Computed values

Crystal; Space group; Case; Functional; Remark; Theoretical band-gap energy [eV]; measured
wurtzite aluminium arsenide; P63mc; -; GW (G₀W₀@LDA); -; 2.1; AlAs (F-43m): band gap 2.17 eV (indirect, approximate)
GeBi2Te4; -; atomically thin sheet, biaxial in-plane strain ε = +3%; HSE; doubtful: the step to a band edge, which was taken from another method's bands, may not hold here; 0.3; -
ScIn2AlO6; P-6m2; -; HSE; -; 3.9; -
ordered Mg0.5Zn0.5O; P3m1; -; DFT-LDA; -; 1.8; Mg0.5Zn0.5O (alloy): band gap 4.5 eV (film, metastable solid solution)
TaNbSe5; Cm; -1.5% [001] uniaxial strain; GGA-PBE; -; 0.5; -
TiMn2 Laves phase; -; +2.4% equibiaxial strain in (0001); GGA-PBE; -; 0.0; -
cubic calcium difluoride; -; -; HSEsol; -; 9.4; band gap 12.1 eV
LaLuAl2O6; P-3m1; -; PBE0@PBE; -; 5.8; -
LiAlS2 (lithium aluminum disulfide); P3m1; -; GW (G₀W₀@PBE); -; 3.3; -
LiAg2; Fd-3m; -1% equibiaxial strain in (001); AM05; -; 0.0; -
GeSi2N4; Cc; -; HSE06@PBE; -; 4.8; -
SnMgO2; P4mm; -; DFT-LDA; -; 1.5; -
NiCu7In4; P-3m1; -; r²SCAN; -; 0.0; -
CaCdAsCl; P-6m2; -; PBEsol0; -; 1.4; -
Ga2AlN3; Cm; +1.5% equibiaxial strain in (001); HSE06@PBE; -; 3.7; Ga2AlN3 (alloy, P63mc): band gap 4.09 eV (film, photoluminescence peak)
In4GaPAs4; I4mm; +0.75% biaxial strain in the (001) plane; GGA-PBE; -; 0.0; -
YTaO4 (yttrium orthotantalate); P-4m2; at 10 GPa; DFT-LDA; -; 2.1; YTaO4 (phase not stated) at ambient pressure: optical gap 5.2 eV (luminescence excitation spectrum)
CdSnAs2 (cadmium tin diarsenide); R-3m; -; GGA-PBE; -; 0.0; CdSnAs2 (I-42d): band gap 0.26 eV
SnZnSeTe; P3m1; -; GGA-PBE; -; 0.4; -
α-magnesium dichloride; R-3m; -; LDA (VWN); -; 5.1; band gap 9.2 eV
dolomite-type SrB2SnO6; R-3; +3% biaxial strain in the (0001) plane, other dimensions held; SCAN; -; 3.7; -
TiNbVN3; Imm2; -; DFT-LDA; -; 0.0; -
PdSnSb2; R3m; -; r²SCAN; -; 0.0; -
Y2Sc2InN5; Cm; -; GGA-PBEsol; -; 0.7; -
cubic cesium lead tribromide; -; -; GGA-PBEsol; -; 1.2; -
BiScSeTe2; -; atomically thin sheet, uniaxial strain of +4.8% parallel to the shortest primitive vector; HSEsol; -; 1.3; -
wurtzite cadmium(II) sulfide; P63mc; at 4 GPa; HSE06@PBE; -; 2.2; CdS (greenockite, P63mc) at ambient pressure: band gap 2.4 eV
YSc2N3; Cmcm; -; HSE; doubtful: the step to a band edge, which was taken from another method's bands, may not hold here; 1.0; -
BaCuSF (barium copper sulfide fluoride); P4/nmm; -; PBE0; -; 3.4; band gap 3.2 eV (optical measurement)
Ga2AlPAs2; Cm; -; SCAN; -; 1.7; -
ordered ZnGe0.5Sn0.5O3; R3; -; PBE0; -; 4.4; -
ordered Ga0.5Al0.5P0.5As0.5; Pmm2; +1% equibiaxial strain in (001); MS2; -; 1.7; -